Crystal; Space group; System; expt.; Theory; Remark; Result
BaAsF; Cmcm, orthorhombic; +1% equibiaxial strain in (001); -; HSE06; -; calculated E_g 0.00 eV
WMo₂Cr; P4mm, tetragonal; -; -; HSE06; -; V/N 14.5 Å³ per atom
YMoN₃; Ama2, orthorhombic; -1.5% equibiaxial strain in (010); -; PBEsol; -; calculated minimum direct band gap 1.384 eV
Nb₅Fe; Cmmm, orthorhombic; -; -; MACE-MPA-0 (machine-learned potential); without LO-TO splitting; ω_max(Γ) 236 cm⁻¹
SnGe; P4/nmm; -; -; BLYP; -; ΔH_f 0.38 eV/atom
β-RbSiH₃; -; -; -; r2SCAN; -; CBM effective mass 0.70 mₑ
YNiSi; P6₃/mmc, hexagonal; -; -; r2SCAN; -; bulk modulus B_0 113 GPa
AgAlO₂; P6₃/mmc, hexagonal; -; AgAlO2 (β, cristobalite type): band gap 2.83 eV; GW (G0W0@HSE06); -; calculated E_g 3.40 eV
Nb₅Cr; Cmmm, orthorhombic; -; -; HSE06; -; V/N 16.8 Å³ per atom
InAl3Ga3P4Sb3; Cm; -; -; r2SCAN; -; ΔH_f -0.38 eV/atom
Ir4Ni; R-3m; -; -; r2SCAN; without LO-TO splitting; ω_max(Γ) 261 cm⁻¹
BaSr₂ZrAl₂O₉; P-3m1, trigonal; -1% equibiaxial strain in (0001); -; r2SCAN+SOC; -; V/N 12.1 Å³ per atom
Zr₂FeZn; P4/mmm, tetragonal; -; -; optB88-vdW; doubtful: it includes the strain energy of another functional's geometry; ΔH_f -0.26 eV/atom
Ba₂PdH₄; I4/mmm, tetragonal; cell parameters taken from Ca₂PdH₄; -; r2SCAN; -; "nearest-neighbor distance averaged over all atoms 2.064 angstrom; average distance from the Ba site to its 8 nearest neighbors 2.444 angstrom"
Ca₃SnSe₄; P4/mmm, tetragonal; -1.6% equibiaxial strain in (001); -; HSE06; -; V/N 25.9 Å³ per atom
CuCrO₂; Cmcm, orthorhombic; under 6 GPa; CuCrO2 (R-3m): ordered moment 2.8 μB (for Cr, give or take 0.2, the largest moment of an elliptical helix, at 5 K, by neutron diffraction, on a single crystal); TASK; -; largest on-site spin moment 2.967 Bohr magnetons